[HSE12+SOC] H2PbAlO2F3 (space group P-1, triclinic): calculated smallest direct gap = 6.074 eV
[r2SCAN+SOC] Ag2ZnF5 (110) surface (space group Cmcm, orthorhombic), 8.0 Å thick (remark: doubtful: the gap is so narrow that the bands may be crossed or inverted): calculated smallest direct gap = 0.101 eV
[r2SCAN+SOC] LiTlHgTe2 (space group C2/m, monoclinic): calculated smallest direct gap = 0.834 eV
[HISS+SOC] Sr2ScSbO6, (010)-oriented film, ~11 Å thick: calculated smallest direct gap = 4.442 eV
[HSE06] Ca3N2 (100) surface (space group C2/m, monoclinic), 4.9 Å thick: calculated smallest direct gap = 0.971 eV [lab value: bulk Ca3N2 (α, anti-bixbyite, Ia-3): band gap 1.55 eV]
[HSE06] Ta2RuNiSi2 (11-20) surface (space group R3m, rhombohedral), 8.1 Å thick: calculated smallest direct gap = 0.186 eV
[HSE06] In3GaPAs3 (010) surface (space group Cm, monoclinic), 6.3 Å thick: calculated smallest direct gap = 1.360 eV
[HSE06] MgCdS2 (space group P-4m2), (100) surface, 18.3 Å film: calculated smallest direct gap = 3.066 eV
[HSE06] MgZn4Se4Te (space group Imm2, orthorhombic): calculated smallest direct gap = 2.127 eV
[HSE06] Pb3Sn2SeTe4 (110) surface (space group I4/mmm, tetragonal), 6.3 Å thick: calculated smallest direct gap = 1.006 eV
[LDA] MgCd4Se2Te3 (space group R3m, rhombohedral): calculated smallest direct gap = 0.398 eV
[HSEsol] LiAgMoO4 (space group I-4): calculated smallest direct gap = 4.768 eV
[PBEsol+D3(BJ)] Al2Si2O7 (space group P21/c, monoclinic): calculated smallest direct gap = 5.168 eV
[TM] SrGaAlS4 (space group P4/nbm), (100) surface, 11.0 Å film: calculated smallest direct gap = 3.085 eV
[HSE12] SrIn2I4 (100) surface (space group C2/m, monoclinic), 6.1 Å thick: calculated smallest direct gap = 3.566 eV
[HISS] HgP2 (space group Pna21, orthorhombic): calculated smallest direct gap = 2.416 eV, hole conductivity effective mass (directional harmonic mean) = 0.452 mₑ
[HSE06] scheelite-type RbO4I (remark: doubtful: two programs disagree under PBEsol): calculated smallest direct gap = 4.738 eV
[LDA] Ba2SeH2 (10-11) surface (space group P-3m1, trigonal), 6.9 Å thick: calculated smallest direct gap = 2.265 eV
[HISS] Cs2AgCuO4 (space group Amm2), (010) surface, 10.4 Å film: calculated smallest direct gap = 3.759 eV
[HSE12] NaLuSe2 (11-20) surface (space group R-3m, rhombohedral), 10.0 Å thick: calculated smallest direct gap = 2.906 eV
[optPBE-vdW] Cd4ZnSe5 (space group R3m): calculated smallest direct gap = 0.522 eV
[r2SCAN] La4N2O3 (010) surface (space group C2/m, monoclinic), 5.5 Å thick: calculated smallest direct gap = 1.266 eV
[HSEsol] CdSnSb2, (110)-oriented film, approximately 14 Å thick, with P on the outermost Sb sites: calculated smallest direct gap = 0.946 eV
[HSE06] TiRhCuSn (space group F-43m): calculated smallest direct gap = 1.567 eV, hole conductivity effective mass (directional harmonic mean) = 0.598 mₑ
[HSE06] Fr2Se, (110)-oriented film, approximately 15 Å thick, with Rb on the outermost Fr sites: calculated smallest direct gap = 2.120 eV
[HSE06@PBE] ordered Si0.5Ge0.5 (010) surface (space group Cm, monoclinic), 3.9 Å slab, dangling bonds saturated with H: calculated smallest direct gap = 2.802 eV
[HISS] ordered PbSe0.8Te0.2 (001) surface (space group I4/mmm, tetragonal), 15.4 Å thick: calculated smallest direct gap = 0.846 eV
[HSE06] InAl2As3 (010) surface (space group Cc, monoclinic), 12.3 Å thick: calculated smallest direct gap = 2.154 eV
[r2SCAN] Cs2CaCdI6 (10-10) surface (space group P-3m1, trigonal), 7.1 Å thick: calculated smallest direct gap = 3.142 eV
[HSE06] Sr2CuGaO3S (100) surface (space group P4/nmm, tetragonal), 5.8 Å thick: calculated smallest direct gap = 0.699 eV [lab value: bulk Sr2CuGaO3S (P4/nmm): band gap 2.43 eV (powder, diffuse reflectance)]
[mBEEF] CaOBr (space group C2/m, monoclinic), 2D sheet, thickness of 2 layers: calculated smallest direct gap = 3.966 eV
[HSE06] ordered In0.5Al0.5Se (11-20) surface (space group R3m, rhombohedral), 7.4 Å thick: calculated smallest direct gap = 1.339 eV